## In₃Al₂GaP₆ [Cm]
PBEsol results
average volume per atom: 22.7 Å³/atom

## NiPtAg₄Cu₁₀ [Pm]
EAM (force field) results
average volume per atom: 13.5 Å³/atom

## silver antimony sulfide [Pnma]
HSE06 results
average volume per atom: 24.1 Å³/atom
measured: AgSbS2 (C2/c): volume = 23.17 Å³/atom (diffraction)

## Pb₆Se₃STe₂ [C2]
PBEsol results
average volume per atom: 29.6 Å³/atom

## Pd₅Zn₂Si [Pbam]
PBEsol results
average volume per atom: 13.8 Å³/atom

## HgN₂ [C2/m]
PBEsol results
remark: doubtful
average volume per atom: 25.6 Å³/atom

## WPtAu [P4/nmm]
EAM (force field) results
remark: doubtful: it relaxed to a cell whose proportions differ from the given one's by over 8%
average volume per atom: 16.5 Å³/atom

## Cd3Hg2S5 [Imm2]
PET-OMat-S (machine-learned potential) results
average volume per atom: 26.5 Å³/atom

## Fr₂WOCl₅ [I4mm]
r2SCAN+rVV10 results
average volume per atom: 29.6 Å³/atom

## barium trisulfide [Aea2]
HSE06 results
average volume per atom: 28.9 Å³/atom
measured: BaS3 (P21212): volume = 24.16 Å³/atom (diffraction)

## Mn₆BGe₂ [P6̄2m]
r2SCAN results
average volume per atom: 12.8 Å³/atom

## Ti₅W [Cmmm]
PBEsol results
average volume per atom: 16.4 Å³/atom

## SrO2 [C2/c]
SevenNet-0 (machine-learned potential) results
average volume per atom: 15.4 Å³/atom
measured: SrO2 (I4/mmm): volume = 13.76 Å³/atom (diffraction)

## CaTiO3 [R-3]
HSE06 results
average volume per atom: 12.1 Å³/atom
measured: CaTiO3 (Pnma): volume = 11.18 Å³/atom (diffraction)

## KNaLiLaI₆ [R3]
PBEsol results
average volume per atom: 39.8 Å³/atom

## thallium gallium diselenide [I4/mcm]
r2SCAN results
average volume per atom: 26.7 Å³/atom
measured: volume = 26.01 Å³/atom (diffraction)

## TiIrPt [P6₃/mmc]
PBEsol results
average volume per atom: 14.7 Å³/atom

## Zr₄NiGe [I422]
r2SCAN results
average volume per atom: 19.3 Å³/atom

## Ba4Sr2N3H3 [C2/m]
r2SCAN results
average volume per atom: 21.8 Å³/atom

## V4O2HF7 [P1]
PBEsol results
average volume per atom: 11.4 Å³/atom

## AcLaTl2Se4 [P2/m]
SevenNet-l3i5 (machine-learned potential) results
average volume per atom: 34.0 Å³/atom

## ScMn₄P₂ [P4₂/mnm]
PBEsol results
average volume per atom: 11.9 Å³/atom

## Co₃Si [I4/mcm]
SevenNet-0 (machine-learned potential) results
remark: doubtful
average volume per atom: 10.6 Å³/atom

## CdGa₂HfO₆ [P3̄m1]
SevenNet-0 (machine-learned potential) results
average volume per atom: 12.2 Å³/atom